HSE06+D3(BJ)-ATM predicts that AlGa3P3Sb in Pmm2, orthorhombic (remark: doubtful: the k-points may have missed a band edge, or a crossing of bands) has a calculated band gap of 1.53 eV. DFT (PBE) predicts that Hf2SSe5Zr in P3m1, trigonal (ε_biax = +1% in the (0001) plane) has a calculated band gap of 0.32 eV. HSE06@PBE predicts that HfO6Sr2Zr in Pmna, orthorhombic has a calculated band gap of 5.64 eV. HSE06 hybrid DFT gives ReS5Se3Ti3 in P3m1, trigonal (keeping the Mo3ReS5Se3 lattice) a calculated band gap of 0.00 eV. WC gives a 2D form of IIn a calculated band gap of 2.08 eV. DFT (PBE) gives Ag2Cu8TaY in R3m, rhombohedral (ε_biax = +2% in the (0001) plane) a calculated band gap of 0.00 eV. SCAN gives pyrite-type PdSe2 (-1% uniaxial strain parallel to [111]) a calculated band gap of 0.00 eV. In the lab, unstrained PdSe2 (Pbca) shows a band gap of 0.4 eV (powder, resistivity). PBE+D3(BJ) predicts that 3R-MoS2 in R3m (+3.6% uniaxial strain along [11-20], other dimensions held) has a calculated band gap of 0.67 eV. PBEsol0 predicts that O5STi in Pnma, orthorhombic (3 GPa) has a calculated band gap of 4.46 eV. DFT (PBEsol) predicts that HfO4Si in P2, monoclinic has a calculated band gap of 4.67 eV. Experimentally, HfO4Si (amorphous) has a band gap of 6.0 eV. r2SCAN meta-GGA predicts that B4MnTa in Pmmm, orthorhombic has a calculated band gap of 0.00 eV. PBE0@PBE gives GeSi7C8 in Cm (on the lattice of SnSi7C8) a calculated band gap of 3.70 eV. DFT (PBE) gives Ba2HfO6Ti in Pmm2, orthorhombic (3 GPa) a calculated band gap of 2.46 eV. Experiment gives BaHf0.5Ti0.5O3 (alloy, amorphous) an optical gap of 4.6 eV (film, direct allowed transition fit, spectroscopic ellipsometry). HSE03 gives MgO6V2 in C2/m, monoclinic a calculated band gap of 3.73 eV. HSE06 hybrid DFT predicts that GaAl3N4 in P-43m (at 16 GPa) has a calculated band gap of 4.72 eV. Experimentally, Al0.75Ga0.25N (alloy, wurtzite, P63mc) has a band gap of 5.25 eV (film, 300 K, deep-UV photoluminescence). GW (G0W0@PBEsol) predicts that GeSi in P2_1/m, monoclinic has a calculated band gap of 0.90 eV. Experiment gives Si0.5Ge0.5 (alloy, amorphous) an optical gap of 1.43 eV (film, hydrogenated a-Si,Ge:H, about 50 at.% Ge, magnetron sputtered, Tauc plot).